Computed values

formula & space group & method & calculated band gap E$_g$ [eV] & expt. \\
\hline
TiHfSiSe$_2$ & #129 & DFT-r2SCAN & 0.00 & - \\
Nb$_2$Ba$_3$O$_8$ & #148 & DFT-r2SCAN & 5.30 & - \\
Al$_3$BeLiSi$_{33}$C$_{36}$ & #8 & DFT-r2SCAN & 2.49 & - \\
PdCa$_2$KSbO$_6$ & #15 & r2SCAN+rVV10 & 2.19 & - \\
AgCu2PSe4 & I-4 & HSE06+D3 & 1.27 & - \\
In$_{15}$CdO$_{24}$ & #13 & DFT-HSE06 & 0.92 & - \\
Mg4ZnO5 & C2/m & DFT-HSE06 & 5.51 & - \\
CuGeSbTe & #166 & r2SCAN+rVV10 & 0.00 & - \\
lanthanum tritelluride & #11 & vdW-DF-cx & 0.00 & LaTe3 (Cmcm): band gap = 0 eV (a metal, no gap) \\
RhCsTe$_2$ & #166 & G0W0 with spin-orbit coupling & 1.13 & - \\
La2TeS2 & P-3m1 & DFT-HSE06 & 2.60 & - \\
BiOS & #139 & DFT-HSE06 & 1.08 & - \\
zirconia & #29 & DFT-HSE06 & 5.50 & ZrO2 (phase not stated): band gap = 5.8 eV \\
Ta$_9$S & #38 & r2SCAN+D4 & 0.00 & - \\
Se$_6$S & #5 & DFT-r2SCAN & 1.44 & - \\
ReSi3P3 & R3m & DFT-r2SCAN & 0.43 & - \\
HfLuLaCaO$_6$ & #7 & DFT-HSE06 & 6.22 & - \\
PbAs$_2$O$_6$ & #162 & DFT-HSE06 & 3.86 & - \\
Ta$_2$La$_2$O$_7$Br$_2$ & #12 & DFT-HSE06 & 3.64 & - \\
PtAg2 & C2/m & r2SCAN+rVV10 & 0.00 & - \\
ZnCdSeS & #33 & DFT-HSE06 & 2.25 & Cd0.5Zn0.5S0.5Se0.5 (wurtzite, P63mc): band gap = 2.43 eV (film, 300 K, optical transmission) \\
Sr$_2$LiSiF & #51 & HSEsol & 0.00 & - \\
Al$_2$PtIr$_5$Sc$_6$CsTe$_2$ & #115 & DFT-r2SCAN & 0.00 & - \\
Be$_2$Cd$_2$TeSe$_3$ & #5 & DFT-HSE06 & 2.47 & - \\